DFT results

PET-OMat-S (machine-learned potential) predicts that rhombohedral strontium vanadium manganese oxide Sr$_3$VMnO$_8$ (R3m, rhombohedral) has a polycrystalline shear modulus in the Voigt-Reuss-Hill approximation of 30.94 GPa, a Hill Young's modulus E$_H$ of 81.87 GPa, a C11 of 107.1 GPa, a C12 of 47.67 GPa, a C13 of 56.92 GPa and a C33 of 179.1 GPa.

SevenNet-0 (machine-learned potential) gives trigonal palladium platinum telluride PdPtTe$_2$ (P$\bar{3}$m1, trigonal) a polycrystalline shear modulus in the Voigt-Reuss-Hill approximation of 8.38 GPa, a Hill Young's modulus E$_H$ of 24.48 GPa, a C11 of 118.2 GPa, a C12 of 100.5 GPa, a C13 of 92.99 GPa and a C33 of 116.8 GPa.

MACE-MPA-0 (machine-learned potential) predicts that trigonal C1 N2 Nb2 Ti1 (P$\bar{3}$m1, trigonal) has a polycrystalline shear modulus in the Voigt-Reuss-Hill approximation of 136.3 GPa, a Hill Young's modulus E$_H$ of 354.7 GPa, a C11 of 462.8 GPa, a C12 of 208.9 GPa, a C13 of 219.1 GPa and a C33 of 449.4 GPa.

PBE+D3(BJ) predicts that trigonal Se (P3221) (remark: doubtful: it relaxed to a cell whose proportions differ from the given one's by over 8%) has a polycrystalline shear modulus in the Voigt-Reuss-Hill approximation of 19.13 GPa, a Hill Young's modulus E$_H$ of 46.71 GPa, a C11 of 36.17 GPa, a C12 of 9.44 GPa and a C13 of 27.33 GPa. Experiment gives it a shear modulus of 6.6 GPa (trigonal gray, polycrystal), a Young's modulus of 23.4 GPa (trigonal, isotropic value calculated from elastic data), a C11 of 18.6 GPa (trigonal, single crystal, 298 K), a C12 of 6.6 GPa (at room temperature, on a single crystal) and a C13 of 20.2 GPa (at room temperature, on a single crystal).

PET-MAD-S 1.6 (machine-learned potential) predicts that MgCu2GeTe4 (I-4) has a polycrystalline shear modulus in the Voigt-Reuss-Hill approximation of 18.93 GPa, a Hill Young's modulus E$_H$ of 50.23 GPa, a C11 of 63.32 GPa, a C12 of 40.43 GPa, a C13 of 41.08 GPa and a C33 of 63.53 GPa.

PBEsol predicts that marcasite-type RuSb2 (Pnnm) has a polycrystalline shear modulus in the Voigt-Reuss-Hill approximation of 85.04 GPa, a Hill Young's modulus E$_H$ of 210.0 GPa, a polycrystalline Poisson's ratio ν (Hill average) of 0.235, a polycrystalline longitudinal elastic wave velocity v$_l$ of 5.197 km/s, a shear sound speed (polycrystalline) of 3.060 km/s and a θ$_D$ from the mean sound velocity of 365.9 K. In the lab, RuSb2 (Pnnm) shows a Debye temperature of 359 K (single crystal, calorimetric, specific heat).

PET-OMat-S (machine-learned potential) predicts that AuInSn3 (Cc) has a polycrystalline shear modulus in the Voigt-Reuss-Hill approximation of 11.23 GPa, a Hill Young's modulus E$_H$ of 31.33 GPa, a polycrystalline Poisson's ratio ν (Hill average) of 0.395, a polycrystalline longitudinal elastic wave velocity v$_l$ of 2.760 km/s, a shear sound speed (polycrystalline) of 1.151 km/s and a θ$_D$ from the mean sound velocity of 130.6 K.

r²SCAN+rVV10 predicts that luzonite-type In3GaAs4 (P-43m) has a polycrystalline shear modulus in the Voigt-Reuss-Hill approximation of 32.47 GPa, a Hill Young's modulus E$_H$ of 83.13 GPa, a C11 of 92.42 GPa, a C12 of 48.23 GPa and a C44 of 42.04 GPa.

PET-OMat-S+D3(BJ) (machine-learned potential) predicts that monoclinic hafnium vanadium chloride HfVCl$_8$ (P2, monoclinic) has a polycrystalline shear modulus in the Voigt-Reuss-Hill approximation of 5.38 GPa, a Hill Young's modulus E$_H$ of 14.04 GPa and a polycrystalline Poisson's ratio ν (Hill average) of 0.304.

MEAM (force field) gives bcc Mg a polycrystalline shear modulus in the Voigt-Reuss-Hill approximation of 18.68 GPa, a Hill Young's modulus E$_H$ of 48.06 GPa, a structural energy difference relative to the R$\bar{3}$m form of 25.75 meV/atom and a polycrystalline Poisson's ratio ν (Hill average) of 0.286. Experiment gives Mg (P63/mmc) a shear modulus of 17 GPa (298 K, annealed) and a Poisson's ratio of 0.291. Experiment gives Mg (hcp, P63/mmc) a Young's modulus of 45 GPa (298 K).

PBE predicts that tetragonal strontium titanium lead oxide Sr$_2$TiPbO$_6$ (P4/mmm, tetragonal) has a polycrystalline shear modulus in the Voigt-Reuss-Hill approximation of 75.70 GPa, a Hill Young's modulus E$_H$ of 190.9 GPa, a C11 of 253.1 GPa, a C12 of 76.05 GPa, a C13 of 72.16 GPa and a C33 of 251.3 GPa.

EAM (force field) gives orthorhombic Fe$_3$CoPt$_3$Ni$_5$ intermetallic (Pmmm, orthorhombic) a polycrystalline shear modulus in the Voigt-Reuss-Hill approximation of 54.33 GPa, a Hill Young's modulus E$_H$ of 147.8 GPa, a polycrystalline Poisson's ratio ν (Hill average) of 0.360, a polycrystalline longitudinal elastic wave velocity v$_l$ of 4.386 km/s, a shear sound speed (polycrystalline) of 2.049 km/s and a θ$_D$ from the mean sound velocity of 301.5 K.

PET-OMat-S (machine-learned potential) gives triclinic indium gallium aluminum antimonide InGa$_2$AlSb$_4$ (P1, triclinic) (P1 configuration, 80% heteroatomic pairs) a polycrystalline shear modulus in the Voigt-Reuss-Hill approximation of 24.50 GPa, a Hill Young's modulus E$_H$ of 61.89 GPa, a maximum phonon frequency at Γ (simulation cell) of 291.3 cm-1 and a total-energy difference E − E(ordered Cm) of -1.161 meV/atom.

SevenNet-0 (machine-learned potential) gives trigonal copper aluminum oxide CuAlO$_2$ (P3m1, trigonal) a polycrystalline shear modulus in the Voigt-Reuss-Hill approximation of 25.09 GPa, a Hill Young's modulus E$_H$ of 70.26 GPa, a C11 of 184.0 GPa, a C12 of 106.9 GPa, a C13 of 85.94 GPa and a C33 of 144.1 GPa.

MACE-MPA-0 (machine-learned potential) gives orthorhombic hafnium zirconium oxide HfZr$_3$O$_8$ (C222, orthorhombic) a polycrystalline shear modulus in the Voigt-Reuss-Hill approximation of 35.00 GPa, a Hill Young's modulus E$_H$ of 97.72 GPa, a polycrystalline Poisson's ratio ν (Hill average) of 0.396, a polycrystalline longitudinal elastic wave velocity v$_l$ of 6.120 km/s, a shear sound speed (polycrystalline) of 2.542 km/s and a θ$_D$ from the mean sound velocity of 348.6 K.

GFN1-xTB (tight binding) gives monoclinic hafnium titanium nitride HfTi$_5$N$_6$ (P2/m, monoclinic) a polycrystalline shear modulus in the Voigt-Reuss-Hill approximation of 109.8 GPa, a Hill Young's modulus E$_H$ of 283.1 GPa, a polycrystalline Poisson's ratio ν (Hill average) of 0.289, a polycrystalline longitudinal elastic wave velocity v$_l$ of 7.034 km/s, a shear sound speed (polycrystalline) of 3.829 km/s and a θ$_D$ from the mean sound velocity of 605.2 K.